Simulation summary

La2RuAlO6 (P4/mmm) was studied in WC, where its net magnetic moment equals 0.00 μB per atom. Cu3Ni (I4/mmm) (uniaxial strain ∥ [100]: +1%) was studied in r²SCAN, where its volume equals 11.2 Å³ per atom. cubic Rb2PtI6 was studied in r²SCAN, where its formation energy equals -1.08 eV per atom. Within PBE, VAu4 (I4/m) ((110) biaxial strain, ε = +2.4%) is found to have a volume of 17.5 Å³ per atom. Within GW (G0W0@PBEsol), PbSnO3 (R32) is found to have a calculated smallest direct gap of 2.254 eV. As measured, PbSnO3 (Fd-3m) has a band gap of 2.8 eV (powder, UV-vis diffuse reflectance). A two-dimensional structure of VNBr (at the lattice parameters of NbNBr) was studied in RPBE, where its calculated band gap equals 0.00 eV. In3Ga5Te3Se5 (P3m1) was studied in PBE+D3(BJ), where its lattice constant a equals 3.979 Å, its lattice constant c equals 32.92 Å, its density equals 5.410 g/cm³, its mean distance to the nearest neighbour equals 2.590 Å, its shortest distance from Se to its first shell of neighbours equals 2.538 Å and its longest distance from Se to its first shell of neighbours equals 2.652 Å. Within PBE, Ga2AlAs2Sb (Imm2) is found to have a volume of 25.8 Å³ per atom. Within PBE, RuAs4 (P-1) (remark: doubtful: it includes the strain energy of another functional's geometry) is found to have a formation energy of -0.16 eV per atom. CoCu (P4/nmm) was studied in SCAN, where its density of states within about 0.2 eV of the Fermi level equals 0.512 states/eV per atom, its mean Fermi velocity equals 4.884 10⁵ m/s, its spin polarisation near the Fermi level equals -48.13 % and its largest spin moment on one atom equals 1.812 μB. Within r²SCAN, Te (C2/m) (remark: doubtful) is found to have a density of states within about 0.2 eV of the Fermi level of 0.158 states/eV per atom. A two-dimensional structure of ordered W0.5Mo0.5O3 was studied in HSE06 (remark: doubtful), where its electron affinity equals 6.76 eV.